Ti3S5Se (space group Cm), using the Ge3S5Se cell parameters; HSE06; calculated electronic band gap: 0.4 eV
L12 Pt3In (space group Pm-3m), +3.6% uniaxial strain along [001], other dimensions held; HSE06; calculated electronic band gap: 0.0 eV [expt.: unstrained Pt3In (Cu3Au type, Pm-3m): band gap 0 eV (a metal, no gap)]
BaMg2S3 (space group Immm); PBEsol; calculated electronic band gap: 1.8 eV
Ga5AlP2As4 (space group R3), +1.2% uniaxial strain parallel to [1-100]; HSE06; calculated electronic band gap: 1.5 eV
cubic BAs, at a pressure of 3 GPa; HSE06; calculated electronic band gap: 1.8 eV [expt.: BAs (zincblende, F-43m) at ambient pressure: band gap 1.82 eV]
Cd4HgSeTe4 (space group Imm2); optPBE-vdW (remark: doubtful: the gap is so narrow that the bands may be crossed or inverted); calculated electronic band gap: 0.1 eV
Cd5HgSe6 (space group P3m1); HSE06; calculated electronic band gap: 1.1 eV
Hg2AsI2 (space group P-1); HSE06+D3(BJ); calculated electronic band gap: 2.1 eV
Zr3Ti2NbN6 (space group P3m1); HSE06; calculated electronic band gap: 0.0 eV
InS (space group Pnnm), (010)-plane biaxial strain: -1.5%; HSE06 (remark: doubtful: the result may owe much to the strain of another method's geometry); calculated electronic band gap: 2.0 eV [expt.: unstrained InS (Pnnm): band gap 1.9 eV (single crystal, 300 K, optical measurements)]
CdSnO3 (space group P21/m); AM05; calculated electronic band gap: 0.8 eV [expt.: CdSnO3 (perovskite): band gap 3.0 eV]
CaAuSb (space group P63mc), +2.4% uniaxial strain along [1-100]; sX-LDA; calculated electronic band gap: 0.0 eV